Simulation summary

formula & space group & case & functional & remark & result & lab value \\
\hline
GaIn3Pd3Rh & P4/nmm & (114) surface plane & DFT (r2SCAN) & - & electron work function 4.62 eV & - \\
Sn2NiY3 & Pnma & - & DFT (r2SCAN) & the magnetic order is undecided & largest site-resolved magnetic moment 0.10 μ_B; magnetization 0.06 T; magnitude of the spin polarization at the Fermi level 4 % & - \\
hP12-WB2 & P63/mmc & - & DFT (r2SCAN) & - & volume 9.1 Å³/atom & volume = 8.91 Å³/atom (diffraction) \\
HgCdZn2Te4 & I-4 & - & r2SCAN+rVV10 & - & volume 31.2 Å³/atom & - \\
Li2GaAlO4 & R-3m & - & hybrid DFT (HSE06) & - & calculated minimum direct band gap 6.79 eV; calculated band gap with SOC 6.72 eV; D_calc 4.32 g/cm³; decomposition energy (negative if stable) 41 meV/atom & - \\
Ru3As2P & Pnma & - & DFT (PBEsol) & - & D_calc 9.32 g/cm³; decomposition energy (negative if stable) 18 meV/atom; density of states at the Fermi energy 0.67 per eV per atom & - \\
CsPt2Sb & Pmmn & - & r2SCAN+rVV10 & - & calculated Eg 0.00 eV & - \\
AlCoLa & P4/nmm & - & DFT (r2SCAN) & - & compression modulus 45 GPa & - \\
Zn2NH3Se2 & Pmn2_1 & As-for-Se substitution (AsSe) & r2SCAN+rVV10, against HSE06's band edges & - & dopant acceptor level above the VBM 0.96 eV; depth ΔE of the deepest defect level from the closer of Ec and Ev 0.96 eV & - \\
La3LiSiS7 & P6_3 & P-for-S substitution (PS) & the study of a defect (r2SCAN, against HSE06's band edges) & - & defect formation energy at mid-gap under the most favorable growth conditions 1.08 eV; acceptor-related emission peak energy 1.23 eV; classical barrier for nonradiative carrier capture 0.62 eV & - \\
InBiS3 & P2_1/m & (20-1) surface plane & r2SCAN+rVV10 & - & γ_surf 0.45 J/m² & - \\
Au2LaCsSb2 & P6_3/mmc & (0001) surface plane & DFT (r2SCAN) & - & γ_surf 0.33 J/m² & - \\
Ga3Sc12SbO24 & R3 & - & hybrid DFT (HSE06) & - & calculated band gap with SOC 3.82 eV; D_calc 4.47 g/cm³; decomposition energy (negative if stable) 60 meV/atom & - \\
ilmenite-type zinc metagermanate & - & - & DFT (r2SCAN) & - & formation enthalpy -1.76 eV atom⁻¹ & - \\
Zn2ZrON2 & P63mc & - & hybrid DFT (HSE06) & - & magnetic moment 0.00 μB/atom & - \\
GaIrFeTi & F-43m & (110) surface plane & r2SCAN+rVV10 & - & γ_surf 2.53 J/m² & - \\
Al2FeTb & Cmcm & - & DFT (r2SCAN) & 4f moments left out & magnetic moment 0.53 μB/atom & - \\
WC-type zirconium monotelluride & - & - & DFT (r2SCAN) & - & volume 24.3 Å³/atom & volume = 23.63 Å³/atom (diffraction) \\
Ga6CoBa & P4/mmm & - & DFT (r2SCAN) & - & largest site-resolved magnetic moment 1.43 μ_B; magnetization 0.00 T; magnitude of the spin polarization at the Fermi level 0.00 % & - \\
Ca2(O2)(OH)2 & C2/m & - & DFT (r2SCAN) & - & magnetic moment 0.00 μB/atom & - \\
MgLaSrSbO6 & P2_1 & (10-1) surface plane & DFT (r2SCAN) & - & γ_surf 1.49 J/m² & - \\
BeAlAsTe & Pca21 & - & an optimally tuned hybrid (PBE-based, with a spin-orbit correction) & - & min. direct gap minus Eg (optimally tuned hybrid DFT) 0.03 eV & - \\
Fe3MnAs4 & Pm & (10-1) surface plane, slab: large & RPBE & - & RPBE adsorption energy of H -0.27 eV; RPBE adsorption energy of S -0.79 eV; RPBE adsorption energy of H relative to that of S 0.53 eV & - \\
CoTiSi & Pnma & - & DFT (r2SCAN) & - & magnetic moment 0.28 μB/atom & - \\
BeSi34B2C36 & Cm & - & hybrid DFT (HSE06) & - & calculated Eg 2.74 eV & - \\
P-copper tungsten sulfide & - & - & hybrid DFT (HSE06) & - & calculated minimum direct band gap 2.72 eV; calculated band gap with SOC 2.29 eV & Cu2WS4 (I-42m): band gap = 2.1 eV (powder, diffuse reflectance) \\
As2Se3 (arsenic selenide) & C2/m & H in an interstitial position (H(i)) & r2SCAN+rVV10, against HSE06's band edges & - & depth ΔE of the deepest defect level from the closer of Ec and Ev 0.32 eV; donor depth below Ec 0.32 eV; energy of the defect's acceptor level (E_VBM = 0) 0.73 eV; E_f(H_i⁺, EF = E_VBM) 0.76 eV & - \\
Be12Mo & I4/mmm & (101) surface plane, another termination & DFT (r2SCAN) & - & γ_surf 2.48 J/m² & - \\
TeSe & P3121 & - & hybrid DFT (HSE06) & - & calculated Eg 1.02 eV & Se0.5Te0.5 (alloy, P3121): optical gap = 0.75 eV (approximate, nominal composition, optical absorption) \\
NaTl4In5Se10 & I4/m & (100) surface & r2SCAN+rVV10 & - & γ_surf 0.33 J/m² & - \\
Cu5S3 & C2/m & (20-1) surface & DFT (PBEsol) & - & electron work function 5.31 eV & - \\
IrLaRb3O6 & R-3c & - & DFT (r2SCAN) & - & formation enthalpy -1.85 eV atom⁻¹ & - \\